Calculated properties

DFT (r2SCAN) run on BaCa2Mg in P4mm, #99, (110)-oriented surface, 5.8 Å thick layer (remark: doubtful) finished: density of states within about 0.2 eV of the Fermi level = 1.121 states/eV per atom
hybrid DFT (HSE06) run on LaYCo2 in Amm2, #38 finished: density of states within about 0.4 eV of the Fermi level = 0.541 states/eV per atom
HISS+SOC run on La5FeAg2 in Pbam, #55, (010)-oriented surface, 12.2 Å thick layer (remark: doubtful: it includes the strain energy of another functional's geometry) finished: surface energy = 0.60 J/m2
rMS-RPBEl run on Na2ZnSnTe4 in I-4 finished: calculated widest gap near the Fermi level = 1.502 eV, calculated gap between filled and empty levels = 1.502 eV
HISS run on CdZnSeTe in I212121, #24, neutral tellurium antisite on the zinc site, supercell of 32 atoms finished: calculated widest gap near the Fermi level = 1.577 eV, calculated gap between filled and empty levels = 1.577 eV
DFT-LDA run on Rb2K4SbBi in P-6m2, #187, substitutional barium on the rubidium site (next to 3 Bi and 6 K), 1/6 substitution (remark: doubtful: it includes the strain energy of another functional's geometry) finished: substitution energy = -0.38 eV
AM05 run on NiAgAl3 in R3m, #160 finished: density of states within about 0.4 eV of the Fermi level = 0.503 states/eV per atom
MACE-MPA-0 (machine-learned potential) run on BaMg4Ge3 in P4/mmm, #123, neutral germanium interstitial, 32-atom supercell, referenced to the pure elements finished: formation energy = 0.99 eV
DFT (PBEsol) run on SrPd2Ga3 in P6/mmm, #191 finished: density of states within about 0.4 eV of the Fermi level = 0.512 states/eV per atom, shear modulus (Hill average) = 40.99 GPa, Young's modulus (Hill average) = 107.5 GPa, elastic constant C11 = 135.6 GPa, elastic constant C12 = 54.04 GPa, elastic constant C13 = 78.75 GPa
PET-OMat-S (machine-learned potential) run on Pd6Ge2S in P-62m, #189 finished: formation energy = -0.39 eV/atom
DFT (r2SCAN) run on Hg3SeTe2 in Imm2, #44, (010)-oriented surface, 20.3 Å thick layer finished: ionization potential = 5.08 eV
DFT (PBEsol) run on Ta3W2Mo in Pm, #6, neutral vacant tungsten site (8-fold site), supercell of 36 atoms finished: density of states within about 0.4 eV of the Fermi level = 0.803 states/eV per atom
HISS run on HfZrSSe3 in Cm, #8, 2D sheet, 1 monolayer finished: calculated smallest direct gap = 1.701 eV
DFT (PBEsol) run on MgHf3Pd12 in P4/mmm, neutral Mg-on-Hf antisite (site 2 of 2), 32-atom cell finished: density of states within about 0.4 eV of the Fermi level = 0.544 states/eV per atom
EV93 run on dilithium oxide in P42/mnm, #136 finished: calculated band gap = 4.09 eV [experiment: Li2O (Fm-3m): band gap 8.0 eV]
DD-r2SCANH run on C40 chromium disilicide, substitutional lead on the silicon site, 1/18 substitution finished: calculated widest gap near the Fermi level = 0.671 eV, calculated gap between filled and empty levels = 0.671 eV [experiment: undoped CrSi2 (P6222): band gap 0.3 eV (approximate value)]
DFT (PBEsol) run on Sr2Ca2Mg in I4/mmm, #139, (100)-oriented surface, 4.2 Å thick layer (remark: doubtful) finished: density of states within about 0.2 eV of the Fermi level = 1.530 states/eV per atom
DFT (PBEsol) run on MgSc3Pt2 in Pmc21, neutral Mg-on-Pt antisite (next to 4 Mg and 5 Sc), 24-atom cell finished: density of states within about 0.4 eV of the Fermi level = 0.806 states/eV per atom
vdW-DF2 run on TaW2Mo in P4/mmm, Sc substituting for Ta, 1 in 8 (remark: doubtful: it includes the strain energy of another functional's geometry) finished: substitution energy = 0.71 eV
hybrid DFT (HSE06) run on Ta2NbRu in Fm-3m, #225, (110)-oriented surface, 13.5 Å thick layer finished: density of states within about 0.2 eV of the Fermi level = 0.589 states/eV per atom
DFT-LDA run on Ti2RhNiSb2 in R3m, (11-20) surface, 6.3 Å film (remark: doubtful: it includes the strain energy of another functional's geometry) finished: surface energy = 1.71 J/m2
DFT (r2SCAN) run on YAg7Al5 in C2, neutral Al-on-Ag antisite (next to 5 Ag, 5 Al and 2 Y), 26-atom cell, from the pure elements finished: formation energy = 0.21 eV
DFT (r2SCAN) run on K3TaSe2Po2 in Fmm2, #42, substitutional hafnium on the tantalum site, 1/4 substitution finished: substitution energy = -0.45 eV
PET-OMat-S (machine-learned potential) run on K2AgCoH6 in P-3m1, (11-20) surface, 11.2 Å film finished: surface energy = 0.29 J/m2
rMS-RPBEl run on Pd2P in P31m finished: density of states within about 0.4 eV of the Fermi level = 0.508 states/eV per atom
DFT (r2SCAN) run on TaW6Mo in Cmmm, #65, neutral vacant tungsten site (site 2 of 3), supercell of 32 atoms finished: density of states within about 0.4 eV of the Fermi level = 0.447 states/eV per atom
mBEEF run on Ag5Al in P4/mmm, neutral Al interstitial, 24-atom cell, Ag-rich (remark: doubtful: it includes the strain energy of another functional's geometry) finished: formation energy = 2.35 eV
DFT (PBEsol) run on Sr2PdTeO6 in C2/m, #12 finished: mean electronic relative permittivity = 5.064, long-wavelength refractive index (mean over directions) = 2.250
hybrid DFT (HSE06) run on HfAuAg in P4/nmm, Ni substituting for Au, 1 in 8 finished: substitution energy = 0.65 eV
DFT (r2SCAN) run on Pt2PdTe6, (11-20) slab, film thickness ca. 10 Å, Miller–Bravais indices {10-10} in the hexagonal parent, Se substitution at the outermost Te positions finished: density of states within about 0.2 eV of the Fermi level = 0.433 states/eV per atom
DFT (r2SCAN) run on RuSn2 in I4/mcm, #140 finished: volume = 19.6 Å³/atom [experiment: volume 19.37 Å³/atom (diffraction)]
r2SCAN+D3(BJ) run on AuInSb in F-43m, #216, substitutional silicon on the antimony site, 1/8 substitution (remark: doubtful) finished: density of states within about 0.4 eV of the Fermi level = 0.464 states/eV per atom